| Compound | Space group | System | Method | Remark | Result | lab value |
|---|---|---|---|---|---|---|
| Ge5C3 | Cm | ε_biax = +2% in the (001) plane | v2-sregTM | - | density of states within about 0.2 eV of the Fermi level 0.078 states/eV per atom | - |
| 15R-zinc sulphide | - | ε_biax = -0.8% in the (0001) plane | r2SCAN meta-GGA | - | static dielectric constant 8.3 | unstrained ZnS (F-43m): static permittivity = 8.9 (300 K, oscillator fit to infrared reflectivity) |
| ZrTi2B6 | R-3m | - | DFT (PBEsol) | without LO-TO splitting | highest zone-center phonon 889 cm-1 | - |
| Al2Pd | P-62m | - | HSE03 | - | volume 15.1 Å³/atom | - |
| YCdKF6 | P312 | - | DSH | - | calculated smallest direct gap 11.52 eV | - |
| ZnPtBa2N | P4/mmm | - | SevenNet-l3i5 (machine-learned potential) | - | bulk modulus 53 GPa | - |
| ZnBeSeTe | P3m1 | - | DFT-LDA | without LO-TO splitting | highest zone-center phonon 523 cm-1 | - |
| BaMoO4 (barium molybdate) | Cmcm | - | r2SCAN meta-GGA | - | electron effective mass 1.41 m_e | - |
| Ba2LaRuO6 | P-1 | at 4 GPa | DFT (PBEsol) | not the ground state | lowest optical phonon at the zone centre (negative if imaginary) 59.81 cm⁻¹ | - |
| MgGeSe3 | R-3 | - | SevenNet-0 (machine-learned potential) | - | formation energy -0.51 eV/atom | - |
| Sc2Rb2F4Br3Cl | I4mm | ε_biax = -1.5% in the (001) plane | r2SCAN meta-GGA | - | energy relative to the unstrained cell 4.683 meV/atom; mean in-plane stress, positive in tension -2.085 GPa | - |
| Nb4N5 | I4/m | +1.5% uniaxial deformation along [100] | r2SCAN meta-GGA | - | volume 11.4 Å³/atom | unstrained Nb4N5 (I4/m): volume = 11.28 Å³/atom (diffraction) |
| Al2GeS | I-42d | -1% biaxial strain in the (110) plane | r2SCAN meta-GGA | - | volume 21.6 Å³/atom | - |
| Hf2PdNi3Al2 | P-4m2 | - | DFT (PBEsol) | - | bulk modulus 173 GPa | - |
| PtIr3Mo4 | Fmm2 | - | DFT (PBEsol) | without LO-TO splitting | highest zone-center phonon 238 cm-1 | - |
| Sn2Pb2Se2TeS | Cm | +0.8% uniaxial deformation along [010] | PET-OMAD-S (machine-learned potential) | - | energy relative to the unstrained cell 0.237 meV/atom; uniaxial stress, positive in tension 0.327 GPa | - |
| AcSBr | P4/nmm | under uniaxial strain of +2.4% in the [001] direction, other dimensions fixed | r²SCANh | - | calculated smallest direct gap 4.445 eV; energy relative to the unstrained cell 4.697 meV/atom; uniaxial stress, positive in tension 2.010 GPa | - |
| HfTeSe | C2/m | pressurized to 6 GPa | HSE06+D3(BJ) | - | density of states within about 0.2 eV of the Fermi level 0.119 states/eV per atom | - |
| AlAgRu4Mo2 | R-3m | under uniaxial strain of -3.6% in the [0001] direction, other dimensions fixed | LAK | - | density of states within about 0.2 eV of the Fermi level 0.263 states/eV per atom | - |
| Na2SO4 (sodium sulphate) | I-42m | - | AFQMC | - | cohesive energy 4.257 eV/atom | Na2SO4 (Fddd): cohesive energy = 2877.2 kJ/mol, or 4.26 eV per atom (enthalpy of atomisation at 298 K) |
| NbPt3 | I4/mmm | - | PET-OMat-S (machine-learned potential) | - | formation energy -0.64 eV/atom | - |
| Ga4InAs2Sb3 | R3m | +1.5% uniaxial deformation along [0001] | DFT (PBEsol) | without LO-TO splitting | highest zone-center phonon 245 cm-1 | - |
| ScLaSi | P4/nmm | - | HSE06 hybrid DFT | doubtful: it includes the strain energy of another functional's geometry | formation energy -0.68 eV/atom | - |
| Al4Ti2Zr | I4/mmm | - | r2SCAN meta-GGA | - | resistivity from phonons at 300 K (in the basal plane) 40.64 μΩ cm; resistivity from phonons at 300 K (along c) 19.77 μΩ cm; electron-phonon coupling constant λ 0.386; electrons' mean free path at 300 K 4.742 nm | - |
| Cd3Zn2SeTe4 | I-4m2 | - | DFT (PBEsol) | - | electron effective mass 0.06 m_e | - |
| Te | P3121 | at 1.5 GPa | r2SCAN meta-GGA | - | volume 33.4 Å³/atom | Te (P3121) at ambient pressure: volume = 34.00 Å³/atom (diffraction) |
| BiFePbSrO6 | F-43m | - | DFT (PBEsol) | not the ground state | density of states within about 0.2 eV of the Fermi level 0.233 states/eV per atom; spin polarisation near the Fermi level -89.13 %; largest spin moment on one atom 2.350 μB | - |
| CaTiO3 (calcium titanate) | R-3 | - | AK13 | - | mean electronic relative permittivity 4.289; long-wavelength refractive index (mean over directions) 2.071; birefringence (extraordinary less ordinary index) -0.251 | CaTiO3 (Pnma): electronic permittivity = 6 (from n squared); CaTiO3 (perovskite, Pnma): refractive index = 2.34 (natural mineral), size of the birefringence = 0.017 (at 589 nm) |
| HfFeF6 | R-3m | - | LDA+U | - | magnetic moment 0.50 μB/atom | - |
| ZnHg3Te4 | R3m | - | r2SCAN meta-GGA | without LO-TO splitting | highest zone-center phonon 176 cm-1 | - |
| RhCsF6 | R-3 | - | DFT-LDA | doubtful: it includes the strain energy of another functional's geometry | formation energy -2.03 eV/atom | - |
| AlGaCdSc | Pmmm | - | HSE06 hybrid DFT | - | density of states within about 0.2 eV of the Fermi level 0.254 states/eV per atom; mean Fermi velocity 9.418 10⁵ m/s; shear modulus (Hill average) 55.54 GPa; Young's modulus (Hill average) 135.2 GPa; Poisson's ratio (Hill average) 0.217; longitudinal speed of sound in a polycrystal 5.204 km/s | - |